We ran PET-MAD-S 1.6 (machine-learned potential) on AlCdSbTe (Cm, #8) and found that its atomic volume is 32.1 Å3/atom.
We ran DFT (r2SCAN) on the zirconium niobium arsenide ZrNbAs (I4/mmm, #139) and found that its atomic volume is 18.5 Å3/atom.
When Cu5Ga (Cmmm) (+1% biaxial strain in the (001) plane) is calculated with PET-OMat-S (machine-learned potential), the atomic volume is 12.4 Å3/atom.
When AlClS (R3m, #160) is calculated with PET-OMat-S+D3(BJ) (machine-learned potential), the atomic volume is 23.2 Å3/atom.
When the calcium gold aluminum silicide CaAuAlSi2 (I-4m2, #119) is calculated with DFT (r2SCAN), the atomic volume is 18.7 Å3/atom.
When the rubidium lithium zinc sulfide RbLiZnS2 (C2/c, #15) (+1.5% biaxial strain in the (100) plane) is calculated with OFR2, the atomic volume is 22.0 Å3/atom.
We ran DFT (r2SCAN) on the La-Pt-Cu compound La2PtCu (Amm2, #38) and found that its atomic volume is 25.3 Å3/atom.
When ordered Zr1.5Ti0.5Pd (Amm2, #38) is calculated with PET-OMat-S (machine-learned potential), the atomic volume is 19.2 Å3/atom.
When RbCdSb (P63/mmc) is calculated with DFT (r2SCAN), the atomic volume is 37.5 Å3/atom.
We ran DFT (r2SCAN) on CdK2STe2Zn (Cm, #8) and found that its atomic volume is 31.7 Å3/atom.
When the titanium nickel germanide TiNiGe (Pnma, #62) (-1.5% biaxial strain in the (001) plane) is calculated with DFT (PBEsol), the atomic volume is 13.2 Å3/atom.
We ran PET-OMat-S+D3(BJ) (machine-learned potential) on PSi (P-3m1, #164) (+2% biaxial strain in the (0001) plane) and found that its atomic volume is 19.4 Å3/atom. When unstrained PSi (Cmc21) is measured, the volume is 20.64 Å³/atom (293 K, diffraction).
We ran PET-OMat-S (machine-learned potential) on Hf2ZrTi3N6 (C2/m) and found that its atomic volume is 10.8 Å3/atom.
When ScInN2 (R3m) (+1.5% uniaxial strain along [0001]) is calculated with PET-MAD-S 1.6+D3(BJ) (machine-learned potential), the atomic volume is 15.0 Å3/atom.
When the cesium lutetium sulfide CsLuS2 (P63/mmc, #194) is calculated with r2SCAN+D3(BJ)-ATM, the atomic volume is 27.4 Å3/atom.
We ran hybrid DFT (HSE06) on the Fe-Pt-Co-Ni compound FePtCoNi5 (P4/mmm, #123) and found that its atomic volume is 11.8 Å3/atom.
We ran DFT (PBEsol) on the Nb-Mo compound Nb3Mo4 (R-3m, #166) and found that its atomic volume is 16.2 Å3/atom.
We ran r2SCAN+D3(BJ) on Ge2O6Sn (P-31m, #162) and found that its atomic volume is 10.0 Å3/atom.
We ran hybrid DFT (HSE06) on L12 Ni3Pd (Pm-3m) and found that its atomic volume is 12.8 Å3/atom.
We ran hybrid DFT (HSE06) on TaRh2Zn (Pmmm) and found that its atomic volume is 14.7 Å3/atom.
We ran PET-OMat-S+D3(BJ) (machine-learned potential) on wurtzite CdS (P63mc) and found that its atomic volume is 25.2 Å3/atom. Experimentally, it has a volume of 25.12 Å³/atom (diffraction).
We ran DFT (PBEsol) on the lanthanum yttrium bismuth selenide LaYBiSe (Cm, #8) and found that its atomic volume is 28.8 Å3/atom.
When KLaS2 (R-3m) (+3% uniaxial strain along [1-100]) is calculated with DFT (PBEsol), the atomic volume is 28.6 Å3/atom. In the lab, unstrained KLaS2 (R-3m) shows a volume of 28.79 Å³/atom (300 K, diffraction).
We ran DFT (PBEsol) on ordered Ga0.25Al0.75Sb (P-4m2, #115) and found that its atomic volume is 29.0 Å3/atom.